Simulation summary

AlVMo2O6 (R-3) / r²SCAN+U (remark: the magnetic order is undecided) / largest local moment 1.66 Bohr magnetons / spontaneous magnetization 0.22 T / lowest energy among non-FM spin configurations, referenced to FM -266 meV per magnetic atom
Fe4BP (Pmc21) / r²SCAN / largest local moment 2.70 Bohr magnetons / spontaneous magnetization 1.57 T / absolute DOS spin polarization at E_F 76 % / lowest energy among non-FM spin configurations, referenced to FM 21.5 meV per magnetic atom
Mn2TlSbTe (P4mm) / r²SCAN / largest local moment 4.17 Bohr magnetons / spontaneous magnetization 0.00 T / lowest energy among non-FM spin configurations, referenced to FM -331 meV per magnetic atom
Gd6NiSb2 (P-62m) / GGA-PBE / largest local moment 7.32 Bohr magnetons / spontaneous magnetization 2.17 T / absolute DOS spin polarization at E_F 12 % / lowest energy among non-FM spin configurations, referenced to FM 25 meV per magnetic atom
K2LiNi3O8 (Pm) / r²SCAN+U (remark: the magnetic order is undecided) / largest local moment 0.41 Bohr magnetons / spontaneous magnetization 0.07 T / lowest energy among non-FM spin configurations, referenced to FM 0.0 meV per magnetic atom
LiMn₆Bi₆ (P6̄2m) / GGA-PBE / largest local moment 3.63 Bohr magnetons / spontaneous magnetization 0.87 T / absolute DOS spin polarization at E_F 2 % / lowest energy among non-FM spin configurations, referenced to FM 76 meV per magnetic atom
LiRhF6 (R-3) / r²SCAN / largest local moment 0.99 Bohr magnetons / spontaneous magnetization 0.00 T
Fe₆ZnGe₆ (P6/mmm) / r²SCAN / largest local moment 2.51 Bohr magnetons / spontaneous magnetization 0.00 T / absolute DOS spin polarization at E_F 0.0 % / lowest energy among non-FM spin configurations, referenced to FM -41 meV per magnetic atom
MnAl₂SiO₆ (C2) / r²SCAN+U / largest local moment 4.18 Bohr magnetons / lowest energy among non-FM spin configurations, referenced to FM -35.9 meV per magnetic atom
Co₃Se₂S (Pmmn) / r²SCAN (remark: the magnetic order is undecided) / largest local moment 1.79 Bohr magnetons / spontaneous magnetization 0.24 T / absolute DOS spin polarization at E_F 44 %
Cs₂CuMnCl₆ (C2/m) / r²SCAN / largest local moment 4.37 Bohr magnetons / spontaneous magnetization 0.17 T / lowest energy among non-FM spin configurations, referenced to FM -12.9 meV per magnetic atom
LiAgNi₂F₆ (Immm) / r²SCAN / largest local moment 1.69 Bohr magnetons / spontaneous magnetization 0.00 T / lowest energy among non-FM spin configurations, referenced to FM -61 meV per magnetic atom
Zn₂FeO₃ (Cmc2₁) / r²SCAN+U / largest local moment 3.30 Bohr magnetons / lowest energy among non-FM spin configurations, referenced to FM -65 meV per magnetic atom
CuP₂O₆ (C2) / r²SCAN (remark: the magnetic order is undecided) / largest local moment 0.75 Bohr magnetons / spontaneous magnetization 0.10 T / lowest energy among non-FM spin configurations, referenced to FM 0.0 meV per magnetic atom
spinel Ni2CoO4 (Fd-3m) / r²SCAN / largest local moment 2.69 Bohr magnetons / spontaneous magnetization 0.17 T / absolute DOS spin polarization at E_F 100 % / lowest energy among non-FM spin configurations, referenced to FM -236 meV per magnetic atom
BiCr₂AsO₆ (R3) / r²SCAN+U / largest local moment 2.36 Bohr magnetons / spontaneous magnetization 0.00 T / lowest energy among non-FM spin configurations, referenced to FM -48.3 meV per magnetic atom
Li₅Al₃Mo₂O₁₀ (C2/m) / r²SCAN+U / largest local moment 1.65 Bohr magnetons / spontaneous magnetization 0.00 T / lowest energy among non-FM spin configurations, referenced to FM -457 meV per magnetic atom
MnFeGe (P4/nmm) / GGA-PBE / largest local moment 2.79 Bohr magnetons / spontaneous magnetization 1.42 T / absolute DOS spin polarization at E_F 74 % / lowest energy among non-FM spin configurations, referenced to FM 78 meV per magnetic atom
Cs₃Fe₃O₄(SeO₃)₂ (C2) / GGA-PBE / largest local moment 3.16 Bohr magnetons / spontaneous magnetization 0.00 T / lowest energy among non-FM spin configurations, referenced to FM -613 meV per magnetic atom
AgPbBiFe₂S₆ (Imm2) / r²SCAN / largest local moment 3.46 Bohr magnetons / spontaneous magnetization 0.00 T / lowest energy among non-FM spin configurations, referenced to FM -408 meV per magnetic atom
FeTc₃O₁₂ (R3̄c) / r²SCAN / largest local moment 3.89 Bohr magnetons / spontaneous magnetization 0.00 T / lowest energy among non-FM spin configurations, referenced to FM -5 meV per magnetic atom
Ar₂SrMoF₆ (Fm3̄m) / r²SCAN+U (remark: the magnetic order is undecided) / largest local moment 1.11 Bohr magnetons / spontaneous magnetization 0.00 T / lowest energy among non-FM spin configurations, referenced to FM 0.0 meV per magnetic atom
NaFe3H6 (C2/m) / r²SCAN (remark: the magnetic order is undecided) / largest local moment 1.97 Bohr magnetons / spontaneous magnetization 0.79 T / absolute DOS spin polarization at E_F 7 % / lowest energy among non-FM spin configurations, referenced to FM 0.0 meV per magnetic atom
MgIrF7 (Imma) / r²SCAN / largest local moment 0.86 Bohr magnetons / spontaneous magnetization 0.00 T / lowest energy among non-FM spin configurations, referenced to FM -2 meV per magnetic atom
Gd₂BeO₄ (P2₁/c) / r²SCAN / largest local moment 6.86 Bohr magnetons / spontaneous magnetization 0.00 T / lowest energy among non-FM spin configurations, referenced to FM -2 meV per magnetic atom
RbCoF₄ (C2/c) / r²SCAN+U / largest local moment 3.09 Bohr magnetons / spontaneous magnetization 0.00 T / lowest energy among non-FM spin configurations, referenced to FM -74 meV per magnetic atom
CrS (Cmcm) / r²SCAN / largest local moment 3.31 Bohr magnetons / spontaneous magnetization 0.00 T / absolute DOS spin polarization at E_F 0.0 % / lowest energy among non-FM spin configurations, referenced to FM -71 meV per magnetic atom [observed: CrS (C2/c): ordered moment = 3.4 μB (for Cr, 77 K)]
MnRhO3 (R-3) / r²SCAN+rVV10 / largest local moment 3.47 Bohr magnetons / spontaneous magnetization 0.90 T / absolute DOS spin polarization at E_F 100 % / lowest energy among non-FM spin configurations, referenced to FM 42.6 meV per magnetic atom
TaIr₂ (Cmcm) / r²SCAN (remark: the magnetic order is undecided) / largest local moment 0.15 Bohr magnetons / spontaneous magnetization 0.05 T / absolute DOS spin polarization at E_F 31 % / lowest energy among non-FM spin configurations, referenced to FM 1.2 meV per magnetic atom
Na₃Fe₅Mo₂O₁₀ (P1̄) / r²SCAN+U / largest local moment 3.97 Bohr magnetons / spontaneous magnetization 0.00 T / lowest energy among non-FM spin configurations, referenced to FM -27 meV per magnetic atom
EuPaCo₂H₆ (P4/mmm) / r²SCAN / largest local moment 6.65 Bohr magnetons / spontaneous magnetization 0.22 T / absolute DOS spin polarization at E_F 38 %
CePd₂Al₃ (P6/mmm) / r²SCAN / largest local moment 0.86 Bohr magnetons / spontaneous magnetization 0.00 T / absolute DOS spin polarization at E_F 0.0 % / lowest energy among non-FM spin configurations, referenced to FM -6 meV per magnetic atom [observed: ordered moment = 0.38 μB (for Ce, neutron diffraction)]